With PBEsol, we obtain for La3ScO6 [R3, rhombohedral] (under biaxial strain of -0.8% in the (0001) plane) an a of 5.899 Å, a unit-cell edge length c of 16.92 Å, a crystal density of 5.448 g/cm^3, a mean nearest-neighbour distance of 2.210 Å, a min. La–1NN distance of 2.312 Å and a longest La–X distance (X = first-shell neighbor) of 2.558 Å.
With r2SCAN, we obtain for YLu3Ni4Sb4 [P-43m, cubic] (under an applied pressure of 3 GPa) an a of 6.195 Å, a crystal density of 9.328 g/cm^3, a mean nearest-neighbour distance of 2.675 Å, a min. Lu–1NN distance of 2.675 Å, a longest Lu–X distance (X = first-shell neighbor) of 2.675 Å and a volume change of -2.686 %.
With PBE+U, we obtain for Ag2ZnNiF7 [Imma, orthorhombic] an a of 7.298 Å, a b-axis length of 10.80 Å and a unit-cell edge length c of 7.458 Å.
Calculations on PdAu7 [Fm-3m] with PBE yield an a of 8.256 Å, a crystal density of 17.53 g/cm^3 and a mean nearest-neighbour distance of 2.919 Å.
With PBEsol, we obtain for SnSi2O6 [C222, orthorhombic] (under uniaxial strain of +2.4% in the [010] direction) an a of 5.205 Å, a b-axis length of 9.783 Å, a unit-cell edge length c of 5.793 Å, a crystal density of 3.050 g/cm^3, a mean nearest-neighbour distance of 1.655 Å and a min. Si–1NN distance of 1.616 Å.
With PBE+D3(BJ), we obtain for β-indium monoselenide an a of 4.020 Å, a unit-cell edge length c of 16.71 Å, a crystal density of 5.503 g/cm^3 and a mean nearest-neighbour distance of 2.655 Å. Measurements on it find a = 4, c = 16.62 Å (β, exfoliated flakes, X-ray diffraction) and a density of 5.55 g/cm³ (hexagonal).
Calculations on Ti2Pt2SiGe [P-4m2, tetragonal] (under biaxial strain of -0.8% in the (001) plane) with PBE yield an a of 4.166 Å, a unit-cell edge length c of 12.01 Å, a crystal density of 9.343 g/cm^3, a mean nearest-neighbour distance of 2.558 Å, a min. Pt–1NN distance of 2.536 Å and a longest Pt–X distance (X = first-shell neighbor) of 2.600 Å.
Calculations on CdHgSeTe [P3m1] with PBE yield an a of 4.545 Å, a unit-cell edge length c of 7.444 Å, a crystal density of 6.479 g/cm^3 and a mean nearest-neighbour distance of 2.750 Å.
With PBEsol, we obtain for Pb3Ge2Te5 [R-3m, rhombohedral] an a of 4.383 Å, a unit-cell edge length c of 54.44 Å, a crystal density of 7.728 g/cm^3, a mean nearest-neighbour distance of 3.072 Å, a min. Pb–1NN distance of 3.194 Å and a longest Pb–X distance (X = first-shell neighbor) of 3.210 Å.
Calculations on Hf2VRh [P4/mmm, tetragonal] (33% unlike-species pairs, P4/mmm ordering) with PBEsol yield an a of 3.217 Å, a unit-cell edge length c of 6.561 Å, a crystal density of 12.49 g/cm^3 and a mean nearest-neighbour distance of 2.802 Å.
Calculations on NbTi3Si2Ge2 [Pmmm, orthorhombic] (under uniaxial strain of +1.5% in the [001] direction) with PBE yield an a of 3.611 Å, a b-axis length of 4.578 Å, a unit-cell edge length c of 7.647 Å, a crystal density of 5.752 g/cm^3, a mean nearest-neighbour distance of 2.622 Å and a min. Ge–1NN distance of 2.624 Å.
With PBE, we obtain for GeSi2O6 [C222] (+1.6% uniaxial strain along [001]) an a of 5.138 Å, a b-axis length of 9.032 Å, a unit-cell edge length c of 5.789 Å, a crystal density of 2.779 g/cm^3, a mean nearest-neighbour distance of 1.639 Å and a min. O–1NN distance of 1.622 Å.
Calculations on Zn2PCl [P3m1, trigonal] (under biaxial strain of -3.6% in the (0001) plane) with PBE+D3(BJ) yield an a of 3.818 Å, a unit-cell edge length c of 6.639 Å, a crystal density of 3.907 g/cm^3, a mean nearest-neighbour distance of 2.303 Å, a min. Cl–1NN distance of 2.508 Å and a longest Cl–X distance (X = first-shell neighbor) of 2.508 Å.
Calculations on ordered HfS1.5Se0.5 [P3m1, trigonal] with PBE+D3(BJ) yield an a of 3.633 Å, a unit-cell edge length c of 11.66 Å, a crystal density of 6.632 g/cm^3, a mean nearest-neighbour distance of 2.562 Å, a min. S–1NN distance of 2.533 Å and a longest S–X distance (X = first-shell neighbor) of 2.548 Å.
Calculations on ordered Mg0.25Zn0.75O [P3m1, trigonal] (under uniaxial strain of +3% in the [0001] direction) with PBEsol yield an a of 3.221 Å, a unit-cell edge length c of 10.68 Å, a crystal density of 4.924 g/cm^3, a mean nearest-neighbour distance of 1.979 Å, a min. O–1NN distance of 1.965 Å and a longest O–X distance (X = first-shell neighbor) of 1.998 Å.
With PBE, we obtain for rock-salt indium(III) nitride [Fm-3m, cubic] an a of 4.708 Å, a crystal density of 8.199 g/cm^3 and a mean nearest-neighbour distance of 2.354 Å. In the lab, InN (wurtzite, P63mc) shows a density of 6.88 g/cm³ (300 K).
Calculations on PbZrO2Se [P4/mmm, tetragonal] (under an applied pressure of 2.5 GPa) with PBEsol yield an a of 4.117 Å, a unit-cell edge length c of 5.355 Å, a crystal density of 7.489 g/cm^3, a mean nearest-neighbour distance of 2.353 Å, a min. O–1NN distance of 2.059 Å and a longest O–X distance (X = first-shell neighbor) of 2.059 Å.
Calculations on Y3ScCu4 [Im-3m, cubic] with r2SCAN yield an a of 6.820 Å, a crystal density of 5.925 g/cm^3, a mean nearest-neighbour distance of 2.953 Å, a min. Sc–1NN distance of 2.953 Å and a longest Sc–X distance (X = first-shell neighbor) of 2.953 Å.
Calculations on Sr2GdMn3O8 [P4/mmm, tetragonal] with PBE+U yield an a of 3.914 Å and a unit-cell edge length c of 11.81 Å.
Calculations on Fe3CoPt4Ni4 [Pmm2, orthorhombic] (under uniaxial strain of +1% in the [100] direction) with PBE yield an a of 3.762 Å, a b-axis length of 3.747 Å, a unit-cell edge length c of 11.03 Å, a crystal density of 13.25 g/cm^3, a mean nearest-neighbour distance of 2.575 Å and a min. Fe–1NN distance of 2.502 Å.
With r2SCAN, we obtain for TlTaS3 [Pnma, orthorhombic] an a of 9.322 Å, a b-axis length of 3.524 Å, a unit-cell edge length c of 14.46 Å, a crystal density of 6.732 g/cm^3, a mean nearest-neighbour distance of 2.511 Å and a min. S–1NN distance of 2.241 Å. When it is measured, a = 9.228, b = 3.503, c = 14.209 Å (diffraction, on the paper's own axes).
Calculations on Li4TiO4 [Cmcm] (-0.5% uniaxial strain along [001]) with PBE yield an a of 7.976 Å, a b-axis length of 7.460 Å, a unit-cell edge length c of 6.141 Å, a crystal density of 2.538 g/cm^3, a mean nearest-neighbour distance of 1.894 Å and a min. Ti–1NN distance of 1.837 Å.
With r2SCAN, we obtain for ordered W0.5Mo1.5N [C2/m, monoclinic] (under biaxial strain of +1% in the (010) plane) an a of 9.287 Å, a b-axis length of 4.214 Å, a unit-cell edge length c of 8.488 Å, a crystal density of 11.23 g/cm^3, a mean nearest-neighbour distance of 2.120 Å and a min. N–1NN distance of 2.113 Å.
With PBE, we obtain for In3Sn [Cmmm, orthorhombic] (under biaxial strain of +0.75% in the (010) plane) an a of 7.268 Å, a b-axis length of 9.007 Å, a unit-cell edge length c of 3.404 Å, a crystal density of 6.902 g/cm^3, a mean nearest-neighbour distance of 3.357 Å and a min. In–1NN distance of 3.357 Å.